Simulation summary

compound & space group & system & functional & remark & result & experimental value \\
\hline
PtNi2 & I4/mmm & (110) surface, 7.5 Å film & EAM (force field) & - & γ_surf 2.37 J m⁻² & - \\
orthorhombic TiSi & Cmmm & Ta atom occupying a Ti lattice site, site fraction 1/16 & PBE & - & electronic DOS in a window of about ±0.4 eV centered on the Fermi energy 0.616 states/eV per atom & - \\
In4Ga2Se3S3 & - & freestanding sheet & PBEsol & - & ΔE_mix vs. isostructural 2D In2SeS and 2D Ga2SeS 12.35 meV atom⁻¹ & - \\
ZrCuSi2 & P4/nmm & - & RPBE & - & electronic DOS in a window of about ±0.2 eV centered on the Fermi energy 0.402 states/eV per atom & - \\
hexagonal WSeTe & P6_3mc & freestanding sheet, 2-layer stack & r2SCAN & doubtful & IP 5.51 eV & - \\
CoCuAl4 & P4/mmm & - & r2SCAN & - & computed Eg 0.00 eV & - \\
orthorhombic B2PN & Pmc2_1 & - & PBE+D3(BJ) & doubtful: it includes the strain energy of another functional's geometry & alloy formation enthalpy from the P63mc parent compounds BN and BP 437.1 meV atom⁻¹ & - \\
rhombohedral ordered In0.5Al0.5P0.5As0.5 & R3m & (11-20) surface, slab thickness = 6.1 Å & PBEsol & - & γ_surf 0.72 J m⁻² & - \\
alpha-cristobalite GeO2 & P41212 & (100) surface, 5.0 Å film & PBE & - & computed lowest direct bandgap 3.674 eV & bulk GeO2 (rutile, P42/mnm): band gap 4.68 eV (10 K, optical absorption) \\
hexagonal YSeH & P-6m2 & Sb atom occupying a Se lattice site, site fraction 1/8 & PBE & doubtful: the moment doesn't fit the electron count, so bands are partly filled on this k-mesh & net spin magnetization integrated over the cell 0.778 μ_B; maximum spin magnetic moment on a single atom 0.196 μ_B & - \\
SnSi2O6 & C2 & neutral Sn vacancy, 36-atom cell & SCAN & - & net spin magnetization integrated over the cell 4 μ_B; maximum spin magnetic moment on a single atom 0.731 μ_B & - \\
hexagonal BaSi2 & P6/mmm & (11-20) surface, slab thickness = 10.2 Å & PBE & doubtful: it includes the strain energy of another functional's geometry & γ_surf 0.25 J m⁻² & - \\
trigonal EuCd2As2 & P-3m1 & (0001) surface, slab thickness = 7.1 Å & r2SCAN & - & net magnetic moment μ 1.40 μB per atom & - \\
rhombohedral Sn2SbCl & R-3m & - & LDA & - & computed Eg 0.00 eV & - \\
rhombohedral Ti2Te2P & R-3m & freestanding sheet, 2-layer stack & optB88-vdW & - & electronic DOS in a window of about ±0.2 eV centered on the Fermi energy 0.461 states/eV per atom & - \\
tetragonal KAuF4 & I4/mcm & Cl atom occupying a F lattice site, site fraction 1/16 & HSE06@PBE & doubtful & computed maximum bandgap in the neighbourhood of the Fermi energy 3.825 eV & - \\
triclinic Si2GeN4 & P1 & neutral native Ge interstitial, pure-element reservoirs, 28-atom supercell & r2SCAN & - & formation energy 5.09 eV & - \\
4H-CdI2 & - & - & LDA & - & electron band mass 0.38 mₑ & - \\
trigonal Hf2TiCN2 & P3m1 & (11-20) surface, slab thickness = 9.5 Å & r2SCAN & - & γ_surf 3.25 J m⁻² & - \\
monoclinic ordered Ge1.5SnSi0.5N4 & Pm & - & PBE & - & electron band mass 0.21 mₑ & - \\
orthorhombic FeOCl & Pmmn & - & rev-vdW-DF2 & not the ground state & unit-cell parameter a 3.256 angstrom; length of lattice vector b 3.726 angstrom; cell length c 7.765 angstrom; density 3.782 g cm⁻³; mean nearest-neighbor separation 2.046 angstrom; mean interlayer spacing ⟨d⟩ 7.766 angstrom & a = 3.302, b = 3.78, c = 7.917 Å (diffraction, on the paper's own axes), density 3.606 g/cm³ (single crystal, X-ray density) \\
BiSb3SeTe5 & - & freestanding sheet & PBE & - & IP 4.94 eV & - \\
AlAs & - & (110) thin film, around 12 Å in thickness & r2SCAN & - & IP 5.62 eV & - \\
B3 ZnO & - & neutral Li in an interstitial position, 32-atom supercell, Zn-rich conditions & PW91 & doubtful: it includes the strain energy of another functional's geometry & formation energy -0.52 eV & - \\
InSb3Se3Te3 & - & neutral Te antisite on the Se site (site 2 of 3) in a sheet, 20 atoms per supercell & PBEsol & - & out-of-plane distance between the outermost atoms 7.526 angstrom; average outward displacement of the defect's nearest neighbors 0.024 angstrom; maximum displacement of a host atom from its unrelaxed position 0.039 angstrom & - \\
cubic Mg3NH3 & Pm-3m & neutral H vacancy, 56 atoms per supercell & HSE06@PBE & - & computed maximum bandgap in the neighbourhood of the Fermi energy 2.011 eV; computed HOMO-LUMO energy gap ΔEHL 1.621 eV; maximum spin magnetic moment on a single atom 0.019 μ_B & - \\
triclinic La9Pd5Pt & P1 & - & PBE & doubtful: it includes the strain energy of another functional's geometry & alloy formation enthalpy from the R-3 parent compounds La3Pt2 and La3Pd2 -1.257 meV atom⁻¹ & - \\
orthorhombic Co2PdNi & Pmmm & - & PBEsol & - & lowest ω_opt(Γ) (< 0 if imaginary) 127.8 cm-1 & - \\
monoclinic Mo3ReS5Te2Se & Pm & - & rev-vdW-DF2 & - & average volume per atom 19.9 Å3/atom & - \\
β-Sn3N4 & P6_3/m & (0001) surface, slab thickness = 6.9 Å & PBE & - & computed Eg 0.27 eV & bulk Sn3N4 (γ, spinel, Fd-3m): band gap 1.55 eV \\
orthorhombic Ga2AlAs2Sb & Imm2 & (100) surface, slab thickness = 8.4 Å & HSE06@PBE & - & IP 5.13 eV & - \\
cubic perovskite KMgF3 & - & neutral K vacancy, 40 atoms per supercell & PBEsol & - & computed maximum bandgap in the neighbourhood of the Fermi energy 7.216 eV; computed HOMO-LUMO energy gap ΔEHL 0.000 eV & - \\